A15 Nb$_3$Al was studied in PBE0, where its cell parameter a equals 5.157 Å. In the lab, it shows a = 5.187 Å (experimental column of Table I).